Crystal & Space group & Case & Theory & Remark & Result & expt. \\
\hline
Fe$_{3}$Ga$_{2}$Si$_{2}$ & I4/mmm & - & DFT (r2SCAN) & - & energy of formation -0.04 eV per atom & - \\
Mn$_{3}$Pd$_{7}$ & C2/m & - & DFT (r2SCAN) & - & elongation of the equilibrium shape 1; flatness of the equilibrium shape 1; share of the equilibrium shape on its main form of face 35 %; mean surface energy of the equilibrium shape 1.587 J/m²; formation energy of a 5 nm particle -0.221 eV per atom; sphericity of the equilibrium shape 0.93 & - \\
V2AlB6 & P6/mmm & - & DFT (r2SCAN) & - & density 4.46 g/cm³; energy above competing phases 30 meV/atom; cohesive energy 6.07 eV/atom; states at Fermi level 0.27 per eV per atom & - \\
Y2Ge3 & P-1 & - & DFT (r2SCAN) & - & volume 21.6 Å³ per atom & - \\
DySb & Fm-3m & - & DFT (r2SCAN) & 4f moments left out & net moment 0.00 μB per atom & saturation moment per atom 5 μB (tetragonally distorted rocksalt, field-induced ferromagnetic, single crystal, 1.8 K, magnetisation) \\
La$_{11}$Au$_{12}$Bi$_{16}$As & P1 & - & DFT (PBEsol) & - & calculated band gap 0.24 eV & - \\
BiOS & I4/mmm & - & hybrid DFT (HSE06) & - & calculated least direct gap 1.77 eV; calculated band gap with spin-orbit coupling 0.93 eV & - \\
Pt$_{15}$AgB$_{16}$ & Cm & - & DFT (r2SCAN) & - & net moment 0.00 μB per atom & - \\
ZrIrAs & Pnma & (112) surface & DFT (r2SCAN) & - & work function 4.22 eV & - \\
ZrCu$_{8}$Cd$_{3}$ & R3m & (01-12) surface & DFT (r2SCAN) & - & surface energy 1.46 J/m² & - \\
BaSrCaIn$_{6}$O$_{12}$ & P-6 & (0001) surface & DFT (r2SCAN) & - & surface energy 1.53 J/m² & - \\
Be2SnGeP4 & I-4 & face: (1 0 0) & a search for surface states (r2SCAN) & may differ on a face or cut of like energy & calculated gap at the face 1.17 eV & - \\